Computed values

formula  symmetry  system  method  remark  average volume per atom [Å³ per atom]  experimental value
PtBr3 (platinum bromide)  P321, #150  -  r2SCAN  -  27.5  PtBr3 (R-3): volume 27.06 Å³/atom (diffraction)
L12-ordered CrPt3  -  -  CHGNet 0.3.0 (machine-learned potential)  -  15.1  volume 14.52 Å³/atom (diffraction)
LaAu2ZnGe (lanthanum gold zinc germanide)  P4/nmm, #129  -  MACE-MPA-0 (machine-learned potential)  -  21.4  -
Y3GaO6  Cmc21  +1% biaxial strain in the (001) plane  HSE06  -  13.4  -
Pt3Ni3GeSi2  I-4m2, #119  at 4 GPa  r2SCAN  -  14.1  -
LiAgSc2Se4  I-4  -  PBEsol  -  26.1  -
Ba2CuO3 (barium copper oxide)  Immm, #71  -2.4% uniaxial strain along [010]  r2SCAN  -  16.9  -
SnPtS4 (tin platinum sulfide)  P3m1, #156  -3% biaxial strain in the (0001) plane  r2SCAN+rVV10  -  20.5  -
Li-Pt-Ni-Ga compound LiPtNiGa  F-43m, #216  -  PET-OMat-S (machine-learned potential)  -  12.8  -
BaLa2Pt  R-3m  -  AM05  -  39.2  -
ordered ZnGeP0.5As1.5  Amm2, #38  -  PET-OMat-S (machine-learned potential)  -  23.0  -
Sc4Mn4PbSi3 (scandium manganese lead silicide)  I4mm, #107  spins alternating (110) planes  PBEsol  -  16.2  -
ordered AgCd0.5Zn1.5GaS4  P1, #1  at 8 GPa  SevenNet-l3i5+D3(BJ) (machine-learned potential)  -  19.2  -
Kr  Fm-3m, #225  -  r2SCAN+D4  -  45.8  -
MgMnIn4Se8 (magnesium manganese indium selenide)  R3m, #160  -  PBEsol  not the ground state  25.4  -
Cd-La-Ni compound Cd2LaNi  Cmcm, #63  +0.75% uniaxial strain along [010]  PBEsol  -  20.9  -